DFT results

[PBE+D3] rhombohedral CdCl2 (R-3m): formation energy = -1.21 eV per atom [measured: formation enthalpy = -391.5 kJ/mol (C19, 298.15 K)]
[HSE06+D3] hexagonal Co3LuB2 (P6/mmm): formation energy = -0.37 eV per atom
[PBE+D3, Reuss's bound, as under hydrostatic pressure] Rb2CuCl4 (Cmce): bulk modulus = 16 GPa
[revPBE+D3] 6H-B phase of NiBa3Sb2O9: spin moment of Ni = 1.48 μB
[r²SCAN+rVV10 with independent particles and G0W0's gap, at 589 nm] rocksalt SrSe, on the r2SCAN+rVV10 structure: refractive index = 2.13, birefringence = 0.000 [measured: refractive index = 2.22 (at 589 nm)]
[PBE, under hydrostatic pressure] chalcopyrite GaCuS2: bulk modulus = 76 GPa [measured: bulk modulus = 96 GPa (gallite, isothermal, static compression)]
[DFT-PBEsol] TiP-type MoC: volume = 10.2 Å³ per atom
[r²SCAN-L] V2GeC (P63/mmc): formation energy = -0.48 eV per atom
[rev-vdW-DF2] cubic BSb: volume = 18.2 Å³ per atom
[B3LYP] BiTaO4 (Pnna), on the r2SCAN structure: theoretical least direct gap = 4.85 eV [measured: BiTaO4 (P-1): band gap = 2.77 eV (powder, UV-visible diffuse reflectance)]
[BLYP] OsO2 (P42/mnm): lattice constant a = 4.567 Å, lattice constant c = 3.237 Å [measured: a = 4.51, c = 3.19 Å (tetragonal)]
[DFT-HSE06] monoclinic CePO4: net magnetic moment = 0.17 μB per atom